DFT results

At the SevenNet-0+D3(BJ) (machine-learned potential) level, In$_4$S$_3$Se (P1) (remark: doubtful: it relaxed to a cell whose proportions differ from the given one's by over 8%) shows a shear modulus (Hill average) of 11.47 GPa, a Young's modulus (Hill average) of 31.10 GPa, a highest zone-centre vibration of the computed cell of 282.2 cm⁻¹, an energy of mixing from InSe and InS in the C2/m structure of 1.968 meV/atom and a Poisson's ratio (Hill average) of 0.355.
At the PET-OMat-S (machine-learned potential) level, BaCaIrZn$_6$ (P3m1) shows a shear modulus (Hill average) of 19.00 GPa, a Young's modulus (Hill average) of 50.27 GPa, a highest zone-centre vibration of the computed cell of 188.8 cm⁻¹, a Poisson's ratio (Hill average) of 0.323, a longitudinal speed of sound in a polycrystal of 3.263 km/s and a transverse speed of sound in a polycrystal of 1.669 km/s.
According to MACE-MPA-0 (machine-learned potential), Al$_3$As$_2$P (P6$_3$mc) has a shear modulus (Hill average) of 35.64 GPa, a Young's modulus (Hill average) of 93.93 GPa, an elastic constant C11 of 133.0 GPa, an elastic constant C12 of 66.05 GPa, an elastic constant C13 of 52.89 GPa and an elastic constant C33 of 165.4 GPa.
At the r2SCAN level, La5PAs4 (Immm) shows a shear modulus (Hill average) of 44.42 GPa, a Young's modulus (Hill average) of 110.2 GPa, a Poisson's ratio (Hill average) of 0.241, a longitudinal speed of sound in a polycrystal of 4.742 km/s, a transverse speed of sound in a polycrystal of 2.771 km/s and an elastic Debye temperature of 296.3 K.
According to PET-MAD-S 1.6 (machine-learned potential), BaAuAl2Ge (I4mm) has a shear modulus (Hill average) of 43.22 GPa, a Young's modulus (Hill average) of 106.2 GPa, an elastic constant C11 of 122.8 GPa, an elastic constant C12 of 34.38 GPa, an elastic constant C13 of 46.04 GPa and an elastic constant C33 of 91.80 GPa.
According to EAM (force field), Al$_2$CoPt$_6$ (Fmmm) has a shear modulus (Hill average) of 66.31 GPa, a Young's modulus (Hill average) of 181.9 GPa, a highest zone-centre vibration of the computed cell of 298.1 cm⁻¹, a Poisson's ratio (Hill average) of 0.372, a longitudinal speed of sound in a polycrystal of 4.474 km/s and a transverse speed of sound in a polycrystal of 2.023 km/s.
At the PET-OMat-S (machine-learned potential) level, BaCuIr (C2/m) shows a shear modulus (Hill average) of 21.62 GPa, a Young's modulus (Hill average) of 57.57 GPa, a Poisson's ratio (Hill average) of 0.331, a longitudinal speed of sound in a polycrystal of 3.150 km/s, a transverse speed of sound in a polycrystal of 1.583 km/s and an elastic Debye temperature of 180.2 K.
According to MACE-MPA-0 (machine-learned potential), Ca$_4$HfO$_8$Pt (P2/m) has a shear modulus (Hill average) of 59.09 GPa, a Young's modulus (Hill average) of 152.2 GPa, a highest zone-centre vibration of the computed cell of 626.2 cm⁻¹, an energy of mixing from Ca2PtO4 and Ca2HfO4 in the Pbam structure of 3.666 meV/atom, a Poisson's ratio (Hill average) of 0.288 and a longitudinal speed of sound in a polycrystal of 5.761 km/s.
At the MACE-MPA-0 (machine-learned potential) level, Cd$_6$S$_9$SeTe$_2$Zn$_6$ (P31m) shows a shear modulus (Hill average) of 19.18 GPa, a Young's modulus (Hill average) of 51.17 GPa, a highest zone-centre vibration of the computed cell of 297.1 cm⁻¹, an energy of mixing from Cd2Zn2S3Se and Cd2Zn2S3Te in the P3m1 structure of 0.859 meV/atom, a Poisson's ratio (Hill average) of 0.334 and a longitudinal speed of sound in a polycrystal of 4.060 km/s.
According to PET-OMat-S (machine-learned potential), SSe$_3$V$_4$ (Pm) has a shear modulus (Hill average) of 55.55 GPa, a Young's modulus (Hill average) of 135.6 GPa, a highest zone-centre vibration of the computed cell of 353.2 cm⁻¹, an energy of mixing from VS and VSe in the Pnma structure of 11.11 meV/atom, a Poisson's ratio (Hill average) of 0.221 and a longitudinal speed of sound in a polycrystal of 4.944 km/s.
According to HSE06, Ag3LaGa2O6 (C2/m) has a shear modulus (Hill average) of 39.23 GPa, a Young's modulus (Hill average) of 106.4 GPa, a Poisson's ratio (Hill average) of 0.356, a longitudinal speed of sound in a polycrystal of 5.055 km/s, a transverse speed of sound in a polycrystal of 2.388 km/s and an elastic Debye temperature of 331.6 K.
According to PBEsol, C$_3$GaGe$_3$N (Pm) has a shear modulus (Hill average) of 139.9 GPa, a Young's modulus (Hill average) of 335.1 GPa, a Poisson's ratio (Hill average) of 0.197, a Vickers hardness (empirical estimate) of 21.13 GPa, a longitudinal speed of sound in a polycrystal of 7.894 km/s and a transverse speed of sound in a polycrystal of 4.848 km/s.
Experiment gives FeSi (P213) a shear modulus of 116.5 GPa (ultrasonic interferometry with synchrotron X-rays) and a Young's modulus of 312 GPa (polycrystal, 273 K, flexural resonance). At the MACE-MPA-0 (machine-learned potential) level, FeSi (Pm-3m) shows a shear modulus (Hill average) of 161.0 GPa, a Young's modulus (Hill average) of 418.5 GPa, an elastic constant C11 of 561.4 GPa, an elastic constant C12 of 241.8 GPa, an elastic constant C44 of 161.8 GPa and a Poisson's ratio (Hill average) of 0.300.
At the PET-OMat-S (machine-learned potential) level, Cu$_2$MgPtSc$_4$ (R-3m) shows a shear modulus (Hill average) of 31.43 GPa, a Young's modulus (Hill average) of 83.31 GPa, an elastic constant C11 of 131.2 GPa, an elastic constant C12 of 62.36 GPa, an elastic constant C13 of 47.63 GPa and an elastic constant C33 of 138.4 GPa.
At the PET-OMat-S (machine-learned potential) level, FH$_7$O$_2$V$_4$ (P1) shows a shear modulus (Hill average) of 29.43 GPa, a Young's modulus (Hill average) of 76.18 GPa, a highest zone-centre vibration of the computed cell of 1719 cm⁻¹, a Poisson's ratio (Hill average) of 0.294, a longitudinal speed of sound in a polycrystal of 5.870 km/s and a transverse speed of sound in a polycrystal of 3.169 km/s.
According to MACE-MPA-0 (machine-learned potential), Ru2PtCuAl2 (Cmmm) has a shear modulus (Hill average) of 98.63 GPa, a Young's modulus (Hill average) of 255.6 GPa, a Poisson's ratio (Hill average) of 0.295, a longitudinal speed of sound in a polycrystal of 5.681 km/s, a transverse speed of sound in a polycrystal of 3.061 km/s and an elastic Debye temperature of 426.9 K.
At the SevenNet-l3i5 (machine-learned potential) level, Ge$_3$Pb$_4$Sn (Cm) (remark: doubtful: it relaxed to a cell whose proportions differ from the given one's by over 8%) shows a shear modulus (Hill average) of 3.24 GPa, a Young's modulus (Hill average) of 9.45 GPa, a highest zone-centre vibration of the computed cell of 207.8 cm⁻¹, an energy of mixing from Ge3Sn5 and Ge3Pb5 in the Fmm2 structure of 18.98 meV/atom, a Poisson's ratio (Hill average) of 0.458 and a longitudinal speed of sound in a polycrystal of 2.450 km/s.
According to MACE-MPA-0 (machine-learned potential), La3Ag3Ga6Al2In (F222) has a shear modulus (Hill average) of 39.15 GPa, a Young's modulus (Hill average) of 99.30 GPa, a highest zone-centre vibration of the computed cell of 257.4 cm⁻¹, an energy of mixing from LaAgGa2Al and LaAgGa2In in the I-4m2 structure of 1.880 meV/atom, a Poisson's ratio (Hill average) of 0.268 and a longitudinal speed of sound in a polycrystal of 4.237 km/s.
At the PET-OMAD-S (machine-learned potential) level, Ag$_4$Pd$_4$Pt (I4/mmm) shows a shear modulus (Hill average) of 52.17 GPa, a Young's modulus (Hill average) of 141.0 GPa, an elastic constant C11 of 238.2 GPa, an elastic constant C12 of 98.88 GPa, an elastic constant C13 of 137.9 GPa and an elastic constant C33 of 199.9 GPa.
At the r2SCAN+D3(BJ) level, WSeS (Cm) shows a shear modulus (Hill average) of 38.78 GPa, a Young's modulus (Hill average) of 94.66 GPa, an energy of mixing from WS2 and WSe2 in the R3m structure of 0.951 meV/atom and a Poisson's ratio (Hill average) of 0.220.
According to r2SCAN, CsSrBiBr6 (P312) has a shear modulus (Hill average) of 3.25 GPa, a Young's modulus (Hill average) of 8.73 GPa, an elastic constant C11 of 19.35 GPa, an elastic constant C12 of 12.32 GPa and an elastic constant C13 of 7.43 GPa.
According to MACE-MPA-0 (machine-learned potential), CrFeMn$_{12}$W$_2$ (Imm2) has a shear modulus (Hill average) of 68.40 GPa, a Young's modulus (Hill average) of 175.7 GPa, a highest zone-centre vibration of the computed cell of 229.9 cm⁻¹, an energy of mixing from Mn6WFe and Mn6WCr in the Amm2 structure of 1.910 meV/atom, a Poisson's ratio (Hill average) of 0.284 and a longitudinal speed of sound in a polycrystal of 4.795 km/s.
At the MACE-MPA-0 (machine-learned potential) level, Rh2CoAl3 (P4/mmm) shows a shear modulus (Hill average) of 108.2 GPa, a Young's modulus (Hill average) of 275.2 GPa, an elastic constant C11 of 328.5 GPa, an elastic constant C12 of 132.7 GPa, an elastic constant C13 of 143.2 GPa and an elastic constant C33 of 317.4 GPa.
According to r2SCAN, AlAs$_2$GaIn$_2$P$_2$ (P2) has a shear modulus (Hill average) of 39.40 GPa, a Young's modulus (Hill average) of 99.92 GPa, an energy of mixing from InGaPAs and InAlPAs in the P2221 structure of 1.127 meV/atom, a Poisson's ratio (Hill average) of 0.268, a Vickers hardness (empirical estimate) of 5.949 GPa and a longitudinal speed of sound in a polycrystal of 5.184 km/s.
At the PET-OMat-S (machine-learned potential) level, Ir3Rh5Co8 (P3m1) shows a shear modulus (Hill average) of 123.5 GPa, a Young's modulus (Hill average) of 308.1 GPa, an elastic constant C11 of 399.9 GPa, an elastic constant C12 of 128.8 GPa, an elastic constant C13 of 98.25 GPa and an elastic constant C33 of 385.2 GPa.
At the PET-OMat-S (machine-learned potential) level, Fe$_3$MnNi (R3m) shows a shear modulus (Hill average) of 86.51 GPa, a Young's modulus (Hill average) of 205.5 GPa, an elastic constant C11 of 265.3 GPa, an elastic constant C12 of 52.02 GPa, an elastic constant C13 of 8.50 GPa and an elastic constant C33 of 318.4 GPa.
At the PET-OMAD-S (machine-learned potential) level, S$_2$TeZn$_3$ (Cmc2$_1$) shows a shear modulus (Hill average) of 30.10 GPa, a Young's modulus (Hill average) of 78.17 GPa, a highest zone-centre vibration of the computed cell of 316.2 cm⁻¹, an energy of mixing from ZnTe and ZnS in the P63mc structure of 29.72 meV/atom, a Poisson's ratio (Hill average) of 0.298 and a longitudinal speed of sound in a polycrystal of 4.611 km/s.
According to SevenNet-l3i5 (machine-learned potential), MgNY$_3$ (R-3c) (remark: doubtful) has a shear modulus (Hill average) of 35.25 GPa, a Young's modulus (Hill average) of 91.39 GPa, an elastic constant C11 of 120.9 GPa, an elastic constant C12 of 50.91 GPa, an elastic constant C13 of 52.78 GPa and an elastic constant C33 of 118.7 GPa.
According to PET-OMat-S (machine-learned potential), Co$_6$Nb$_5$Ti (Immm) has a shear modulus (Hill average) of 68.14 GPa, a Young's modulus (Hill average) of 182.2 GPa, a Poisson's ratio (Hill average) of 0.337, a longitudinal speed of sound in a polycrystal of 5.708 km/s, a transverse speed of sound in a polycrystal of 2.832 km/s and an elastic Debye temperature of 391.6 K.
According to EAM (force field), Co$_6$Fe$_4$NiPd$_5$ (P-1) has a shear modulus (Hill average) of 46.42 GPa, a Young's modulus (Hill average) of 127.7 GPa, a highest zone-centre vibration of the computed cell of 286.9 cm⁻¹, a Poisson's ratio (Hill average) of 0.376, a longitudinal speed of sound in a polycrystal of 4.902 km/s and a transverse speed of sound in a polycrystal of 2.188 km/s.
At the r2SCAN level, Cl$_4$FrK$_2$Rb (P2/m) shows a shear modulus (Hill average) of 8.24 GPa, a Young's modulus (Hill average) of 21.27 GPa, a Poisson's ratio (Hill average) of 0.290, a longitudinal speed of sound in a polycrystal of 3.016 km/s, a transverse speed of sound in a polycrystal of 1.640 km/s and an elastic Debye temperature of 165.3 K.
According to PET-MAD-S 1.6 (machine-learned potential), Ca$_3$N$_3$W (P6$_3$/m) has a shear modulus (Hill average) of 24.59 GPa, a Young's modulus (Hill average) of 65.08 GPa, an elastic constant C11 of 73.71 GPa, an elastic constant C12 of 55.72 GPa, an elastic constant C13 of 37.32 GPa and an elastic constant C33 of 159.0 GPa.